First-principles data

Zr$_{5}$Al (Cmmm, No. 65)
functional: HSE06
remark: without LO-TO splitting
highest zone-center phonon: 245 cm⁻¹

SrPb$_{2}$F$_{6}$ (Immm, No. 71)
functional: PBEsol
bulk modulus: 75 GPa

Ag$_{2}$HgBr$_{2}$I$_{2}$ (P1, No. 1)
functional: HSE03+SOC
calculated smallest direct gap: 1.985 eV

Ti$_{2}$NbV$_{2}$Fe (C2/m, No. 12), -3% equibiaxial strain in (100)
functional: HSE06
energy relative to the unstrained cell: 26.13 meV/atom
mean in-plane stress, positive in tension: -9.703 GPa

Hf$_{3}$ZrO$_{8}$ (P2/m, No. 10)
functional: vdW-DF3-opt2
hole mass (harmonic mean over directions): 1.960 m_e

SiO2 (P6322), +2.4% uniaxial strain along [0001], other dimensions held
functional: PET-OMAD-S (machine-learned potential)
lowest optical phonon at the zone centre (negative if imaginary): 43.93 cm⁻¹

Li$_{2}$TiF$_{6}$ (P-31m, No. 162), strained +3.38% in shear between [0001] and [1-100]
functional: DD-r2SCANH
calculated smallest direct gap: 10.00 eV

Mg$_{2}$HfZr$_{7}$Zn$_{2}$ (I4mm, No. 107), [001] axis strained uniaxially by +3%
functional: MACE-MPA-0 (machine-learned potential)
volume: 21.7 Å³ per atom

L12 TaIr$_{3}$, pressurized to 8 GPa
functional: PET-MAD-S 1.6 (machine-learned potential)
remark: without LO-TO splitting
highest zone-center phonon: 184 cm⁻¹

La$_{4}$Se$_{3}$O$_{4}$ (Amm2, No. 38), -1.6% equibiaxial strain in (010)
functional: AM05
volume: 20.1 Å³ per atom
observed: unstrained La4Se3O4 (Amm2): volume 21.19 Å³/atom (diffraction)

TaNi$_{5}$ (Cmmm, No. 65), -1.5% equibiaxial strain in (001)
functional: EAM (force field)
volume: 11.4 Å³ per atom

InAlBSb$_{3}$ (Cm, No. 8)
functional: PET-OMAD-S (machine-learned potential)
remark: without LO-TO splitting
highest zone-center phonon: 527 cm⁻¹

Cu$_{2}$Ga$_{2}$STe$_{3}$ (C2, No. 5), +1% equibiaxial strain in (001)
functional: PET-MAD-S 1.6 (machine-learned potential)
volume: 25.2 Å³ per atom

MoP (Cmcm)
functional: r2SCAN
density of states within about 0.2 eV of the Fermi level: 0.573 states/eV per atom
mean Fermi velocity: 5.323 10⁵ m/s

NbHfCN (I-4m2, No. 119)
functional: MACE-MPA-0 (machine-learned potential)
remark: without LO-TO splitting
highest zone-center phonon: 624 cm⁻¹

Li2ZrI6 (R-3)
functional: r2SCAN+D3(BJ)
remark: without LO-TO splitting
highest zone-center phonon: 254 cm⁻¹

Al$_{2}$AsSb (C222, No. 21)
functional: revTPSS
formation energy: -0.25 eV per atom

Y$_{2}$NbVO$_{8}$ (I-4, No. 82)
functional: r2SCAN
volume: 12.1 Å³ per atom

GaScAl$_{2}$N$_{4}$ (Cm, No. 8)
functional: MACE-MPA-0 (machine-learned potential)
volume: 9.6 Å³ per atom

YScAl$_{2}$O$_{6}$ (R-3, No. 148)
functional: r2SCAN
mean electronic relative permittivity: 3.501
long-wavelength refractive index (mean over directions): 1.871
birefringence (extraordinary less ordinary index): 0.015

wurtzite ZnSe, [1-100] axis strained uniaxially by +3%
functional: GLLB-SC
calculated band gap: 2.18 eV
observed: unstrained ZnSe (wurtzite, P63mc): band gap 2.8 eV (300 K, direct)

wurtzite-derived Zn$_{3}$MoN$_{4}$, -3% equibiaxial strain in (001)
functional: PBEsol
lowest optical phonon at the zone centre (negative if imaginary): 103.0 cm⁻¹
mean electronic relative permittivity: 7.943
long-wavelength refractive index (mean over directions): 2.818

Sn$_{3}$Te$_{2}$I$_{2}$ (C2/m, No. 12)
functional: LDA
highest zone-centre vibration of the computed cell: 139.1 cm⁻¹

KSnHI$_{2}$ (P2$_{1}$/m, No. 11), keeping the KSnFI$_{2}$ lattice
functional: DD-RSH-CAM
calculated smallest direct gap: 3.649 eV